{"formula": "AgIn", "sg": "P-6m2", "xc": "LDA+SOC", "calculated band gap [eV]": 0.00}
{"formula": "Mn3Mg2LiO8", "sg": "R3m", "xc": "SevenNet-0 (machine-learned potential)", "volume [Å³/atom]": 10.7}
{"formula": "SnZrS4", "case": "nanosheet", "xc": "PBEsol", "calculated smallest direct gap [eV]": 0.781}
{"formula": "Fe", "sg": "I4/mmm", "case": "+1.6% uniaxial strain along [100], other dimensions held", "xc": "r²SCAN", "net magnetic moment [μB/atom]": 0.00, "measured": "Fe (bct, I4/mmm): saturation moment per atom 2.2 μB (40 K, 0.8 nm film on MgO(001), Au capped, polarised neutron reflection)"}
{"formula": "half-Heusler CoZrSb", "xc": "HSE03", "calculated smallest direct gap [eV]": 2.301}
{"formula": "LaI3", "sg": "P6_3/m", "xc": "PET-OMat-S (machine-learned potential)", "volume [Å³/atom]": 41.4}
{"formula": "Nb2Hf3S10", "sg": "I4/mmm", "xc": "r²SCAN", "density of states within about 0.4 eV of the Fermi level [states/eV per atom]": 0.647}
{"formula": "LiNbS3", "sg": "P4mm", "xc": "PBE", "remark": "doubtful: it relaxed to a cell whose proportions differ from the given one's by over 8%", "formation energy [eV/atom]": -0.88}
{"formula": "HgZn5S6", "sg": "P3m1", "xc": "LAK", "mean electron effective mass [m_e]": 0.27}
{"formula": "Zn2SSe", "sg": "R3m", "xc": "PBE+D3", "volume [Å³/atom]": 21.5}
{"formula": "Hf2ZrS6", "sg": "P-3m1", "xc": "MACE-MPA-0 (machine-learned potential)", "volume [Å³/atom]": 20.3}
{"formula": "wurtzite GeC", "sg": "P6_3mc", "case": "starting prototype: wurtzite", "xc": "rSCAN", "energy relative to the P63mc structure [meV/atom]": 3.81}
{"formula": "TiTaWCo9", "sg": "P4mm", "xc": "SevenNet-0 (machine-learned potential)", "shear modulus (Hill average) [GPa]": 61.84, "Young's modulus (Hill average) [GPa]": 168.9, "elastic constant C11 [GPa]": 265.2, "elastic constant C12 [GPa]": 190.6, "elastic constant C13 [GPa]": 186.5, "elastic constant C33 [GPa]": 237.6}
{"formula": "CoVAs", "sg": "Pnma", "xc": "PBE", "formation energy [eV/atom]": -0.43}
{"formula": "GeBi2Te4", "case": "nanosheet", "xc": "r²SCAN", "ionization energy [eV]": 5.36}
{"formula": "CeCsO2", "sg": "P4/mmm", "case": "+2% uniaxial deformation along [001]", "xc": "r²SCAN", "remark": "doubtful: the run may have ended in a false, metastable or unconverged electronic or spin state", "net magnetic moment [μB/atom]": 0.07}
{"formula": "AgCuSnSe3", "sg": "Cm", "xc": "MACE-MPA-0 (machine-learned potential)", "volume [Å³/atom]": 26.1}
{"formula": "CdSn3O4", "case": "sheet, on the lattice of PbSn3O4", "xc": "HSE06@PBE", "calculated smallest direct gap [eV]": 2.506}
{"formula": "Nb2O5", "sg": "Pmm2", "case": "biaxial ε_∥ = +0.8%, (010) plane", "xc": "PET-OMat-S (machine-learned potential)", "energy relative to the unstrained cell [meV/atom]": 2.332, "mean in-plane stress, positive in tension [GPa]": 3.412}
{"formula": "ZrTiSiGe", "sg": "Pm", "case": "+1.5% biaxial strain in the (001) plane", "xc": "PBEsol", "lattice constant a [Å]": 5.270, "lattice constant b [Å]": 3.803, "lattice constant c [Å]": 6.707, "density [g/cm³]": 5.926, "mean distance to the nearest neighbour [Å]": 2.603, "shortest distance from Zr to its first shell of neighbours [Å]": 2.688}
{"formula": "SnCSiO6", "sg": "P2", "xc": "LDA", "remark": "doubtful", "hole mass (harmonic mean over directions) [m_e]": 2.252}
{"formula": "LiH", "sg": "Fm-3m", "case": "+0.8% uniaxial strain along [111]", "xc": "WC", "calculated band gap [eV]": 2.82}
{"formula": "hexagonal CrSi2", "case": "+1.2% uniaxial deformation along [0001]", "xc": "LDA", "hole mass (harmonic mean over directions) [m_e]": 1.029, "energy relative to the unstrained cell [meV/atom]": 1.950, "uniaxial stress, positive in tension [GPa]": 4.577, "measured": "unstrained CrSi2 (C40, P6222): hole mass 5 m_e (density-of-states, approximate)"}
{"formula": "NbYO4", "sg": "P-4m2", "case": "at p = 4 GPa", "xc": "MACE-MPA-0 (machine-learned potential)", "volume [Å³/atom]": 11.5, "measured": "NbYO4 (C2/c) at ambient pressure: volume 12.22 Å³/atom (diffraction)"}